Calculated properties

hybrid DFT (HSE06) run on Ti₂SiMoC₄ in P3m1 (remark: without LO-TO splitting) finished: top zone-centre optical mode = 787 cm⁻¹
hybrid DFT (HSE06) run on monoclinic YNbO₄, [100], [010] shear strain component = +1.12% finished: conduction-band effective mass = 1.28 m₀
DFT (r2SCAN) run on MgSc₂Ir in P4/mmm, under biaxial strain of +0.5% in the (110) plane finished: D(E) averaged from about 0.2 eV below to about 0.2 eV above EF = 0.529 states/eV per atom, average band velocity magnitude at EF = 4.399 10⁵ m/s, E_strain = 0.239 meV/atom, avg. in-plane stress (+ = tension) = 0.508 GPa
DFT-PBEsol run on Ag₂CuIn₄ in C2/m, at 3 gigapascals finished: D(E) averaged from about 0.2 eV below to about 0.2 eV above EF = 0.349 states/eV per atom
MACE-MPA-0 (machine-learned potential) run on Sn₂HgZnS₄ in R3m (remark: without LO-TO splitting) finished: top zone-centre optical mode = 291 cm⁻¹
PET-MAD-S 1.6 (machine-learned potential) run on SrPdAs in P6̄m2, constrained to the BaPdAs lattice finished: bulk modulus B = 51 GPa
optB88-vdW run on Sb₂O₃ in Cmcm (remark: doubtful: it relaxed to a cell whose proportions differ from the given one's by over 8%) finished: volume = 17.7 Å3/atom; vs measured: Sb2O3 (Fd-3m): volume = 17.17 Å³/atom (diffraction)
optPBE-vdW run on cinnabar (HgS), at 1 gigapascals finished: conduction-band effective mass = 0.73 m₀; vs measured: HgS (sphalerite, F-43m) at ambient pressure: electron mass = 0.045 m_e
r2SCAN-L run on Ti3Co2Au3 in P-62m, +1.12% shear strain between [11-20] and [0001] finished: D(E) averaged from about 0.2 eV below to about 0.2 eV above EF = 0.736 states/eV per atom
PET-OMat-S (machine-learned potential) run on FeIn₂S₄ in I4̄ finished: C44 = 22.39 GPa, Voigt-Reuss-Hill Poisson ratio ν_VRH = 0.290, longitudinal wave velocity of the polycrystalline aggregate = 3.683 km s⁻¹, polycrystalline shear wave velocity = 2.002 km s⁻¹, Debye temperature from elastic constants = 228.1 K
DFT-PBEsol run on Zr₃VTa₆Si₈ in P1 finished: D(E) averaged from about 0.4 eV below to about 0.4 eV above EF = 0.492 states/eV per atom, spin polarisation of the electronic states near the Fermi level = 7.44 %
rVV10+U run on Sr2FeO3H in Immm finished: net magnetization = 0.71 μ_B/atom
WC run on GePbC in Ima2, at 9 gigapascals finished: D(E) averaged from about 0.2 eV below to about 0.2 eV above EF = 0.343 states/eV per atom
DFT (r2SCAN) run on HfNb2Pd15Si3 in Cmmm, +0.8% uniaxial strain along [010] finished: D(E) averaged from about 0.4 eV below to about 0.4 eV above EF = 0.597 states/eV per atom, E_strain = 0.565 meV/atom, applied uniaxial stress (σ > 0 for tension) = 1.460 GPa
PET-OMat-S+D3(BJ) (machine-learned potential) run on B4P3As in R3m finished: minimum optical phonon frequency ω_min at the Γ point (imaginary modes negative) = 134.1 cm⁻¹
DFT (r2SCAN) run on LiLa₂FeO₆ in R3̄, +0.75% uniaxial deformation along [0001] (remark: not the ground state) finished: largest on-site spin moment = 2.464 μB, E_strain = 0.425 meV/atom, applied uniaxial stress (σ > 0 for tension) = 1.626 GPa